formula & space group & theory & remark & E_f [eV per atom] & lab value \\
\hline
CaAg2 & Imma & optB88-vdW & doubtful: it includes the strain energy of another functional's geometry & -0.36 & formation enthalpy -72 kJ/mol (by solution calorimetry) \\
MgZnCdGe3As6 & P1 & r²SCAN+SOC & - & -0.19 & - \\
GaPSSe3 & P1 & PET-OMAD-S (machine-learned potential) & - & -0.30 & - \\
VCr & Pm-3m & rSCAN & - & 0.05 & - \\
CsTlTeSe4 & Cm & DFT (PBEsol) & - & -0.39 & - \\
AuIn & P6_3/mmc & PET-OMat-S (machine-learned potential) & - & -0.24 & AuIn (phase not stated): formation enthalpy -10.8 kcal/mol, or -0.234 eV/atom (298.15 K) \\
CdBi2Te2Se2 & C2 & DFT (r2SCAN) & - & -0.28 & - \\
NbAu2Ag & P4/mmm & DFT (PBEsol) & - & -0.13 & - \\
KLiTa2O6 & Pmm2 & hybrid DFT (HSE06) & - & -2.77 & - \\
ordered LaCl1.5I1.5 & P-6 & DFT (r2SCAN) & - & -2.35 & - \\
HfCuNiAl & F-43m & RPA@r²SCAN & - & -0.48 & - \\
BaPtAl2 & R3m & PET-OMat-S (machine-learned potential) & - & -0.70 & - \\
Mg2Zn2TeS3 & Cm & SevenNet-0 (machine-learned potential) & - & -0.96 & - \\
Ti2AlC MAX phase & P6_3/mmc & optB86b-vdW & - & -0.77 & - \\
Sc2Ag3 & I4/mmm & hybrid DFT (HSE06) & - & -0.28 & - \\
HfTi2C & Cmmm & DFT (r2SCAN) & - & -0.54 & - \\